Q: What does EAM (force field) give for Fe2CoNi2 (I4/mmm)?
A: The compression modulus is 150 GPa.

Task: estimate the PBE result for Zn2CdHgS4 (P-42m).
Answer: compression modulus 61 GPa

Q: What does SevenNet-l3i5 (machine-learned potential) give for V2CO (R-3m)?
A: The compression modulus is 227 GPa.

Q: What does MACE-MPA-0+D3(BJ) (machine-learned potential) give for TiSiN2O (Cc) (remark: doubtful: it relaxed to a cell whose proportions differ from the given one's by over 8%)?
A: The compression modulus is 106 GPa.

Q: What does PET-OMAD-S (machine-learned potential) give for ZrTi2N3 (Immm)?
A: The compression modulus is 258 GPa.

Q: What does PET-MAD-S 1.6 (machine-learned potential) give for ordered Hg0.5Zn0.5Se (P63mc)?
A: The compression modulus is 52 GPa.

Task: estimate the PBEsol result for CdHg5S5Se (P3m1).
Answer: compression modulus 58 GPa

Task: estimate the SevenNet-l3i5 (machine-learned potential) result for TiIrO4 (Cmmm).
Answer: compression modulus 233 GPa

Task: estimate the vdW-DF2 result for ordered AgI0.75Br0.25 (Pm-3m).
Answer: compression modulus 32 GPa

Q: What does MACE-MPA-0 (machine-learned potential) give for InGa3PSb3 (Pm)?
A: The compression modulus is 49 GPa.

Task: estimate the MACE-MPA-0 (machine-learned potential) result for Al3GaN2P2 (Pm).
Answer: compression modulus 104 GPa

Q: What does PBEsol give for Sc2GaN3 (Immm)?
A: The compression modulus is 213 GPa.

Task: estimate the SevenNet-0 (machine-learned potential) result for AgAuCu3Al5 (Cm).
Answer: compression modulus 110 GPa

Q: What does GFN1-xTB (tight binding) give for chalcopyrite GaP0.5As0.5 (I-42d)?
A: The compression modulus is 64 GPa.

Q: What does PET-OMat-S (machine-learned potential) give for Cs3RbAu7Sn2 (R3m)?
A: The compression modulus is 32 GPa.

Q: What does PET-MAD-S 1.6 (machine-learned potential) give for NbWO4 (Cmmm)?
A: The compression modulus is 254 GPa.

Task: estimate the PBE+D3 result for MgCdZn2O4 (R3m).
Answer: compression modulus 109 GPa

Q: What does SevenNet-l3i5+D3(BJ) (machine-learned potential) give for bismuth(III) selenide (C2/m)?
A: The compression modulus is 32 GPa.
Experimentally, Bi2Se3 (rhombohedral tetradymite, R-3m) has a bulk modulus of 53 GPa (300 K, high-pressure powder XRD).

Task: estimate the PET-OMat-S+D3(BJ) (machine-learned potential) result for AlB2P2As (Imm2).
Answer: compression modulus 118 GPa

Q: What does PET-OMat-S (machine-learned potential) give for Mg5Cd2Se7 (Immm)?
A: The compression modulus is 61 GPa.

Q: What does PBEsol give for YSc4GaN6 (P2/m)?
A: The compression modulus is 199 GPa.

Task: estimate the MEAM (force field) result for iron (Fm-3m).
Answer: compression modulus 172 GPa
In experiments on Fe (α, Im-3m), the bulk modulus is 168 GPa (300 K).

Q: What does PET-MAD-S 1.6 (machine-learned potential) give for InGa3As2Sb2 (Fmm2)?
A: The compression modulus is 53 GPa.

Q: What does PBEsol give for ordered W0.5Mo0.5Si2 (Cmmm)?
A: The compression modulus is 226 GPa.